First-principles data

When cubic Ta$_7$Ir (space group Pm-3) is calculated with PBEsol (remark: without LO-TO splitting), the highest zone-center phonon frequency is 243 cm-1.
We ran PBEsol on DyHO2 (space group P21/m) and found that its volume is 10.8 Å³/atom.
When TaV3Co4Ge4 (space group P-1) is calculated with HSE06 (remark: doubtful: it includes the strain energy of another functional's geometry), the formation energy is -0.18 eV/atom.
We ran r²SCAN on Sr2LuFeO6 (space group Fm-3m) (+2% biaxial strain in the (001) plane) (remark: not the ground state) and found that its net magnetic moment is 0.30 μB/atom.
When monoclinic PNO$_2$F$_6$ (space group C2/m) (external pressure of 1 GPa) is calculated with optPBE-vdW, the calculated band gap is 3.24 eV.
When TiZr3Pt4 (space group Pmmm) is calculated with r²SCAN, the density of states within about 0.2 eV of the Fermi level is 0.915 states/eV per atom.
When cubic SnO$_2$ (space group Fd-3m) is calculated with PBEsol, the volume is 14.9 Å³/atom. Experiment gives SnO2 (P42/mnm) a volume of 11.91 Å³/atom (diffraction).
We ran GAM on rhombohedral In$_2$STe$_2$ (space group R-3m) and found that its density of states within about 0.2 eV of the Fermi level is 0.252 states/eV per atom.
When rhombohedral LuAuO$_2$ (space group R-3m) is calculated with HSE06, the calculated smallest direct gap is 3.619 eV.
We ran PBEsol on B-Ta$_2$O$_5$ and found that its calculated smallest direct gap is 3.347 eV. Measurements on Ta2O5 (Amm2) find a band gap of 4.0 eV (powder, diffuse reflectance).
We ran HSE06 on rhombohedral ordered Hg$_{0.4}$Cd$_{0.6}$Te (space group R3m) ((11-20) biaxial strain, ε = +2%) and found that its calculated band gap is 0.54 eV.
When ZnAu2Ga (space group P63/mmc) is calculated with LDA (remark: doubtful: it includes the strain energy of another functional's geometry), the formation energy is -0.16 eV/atom.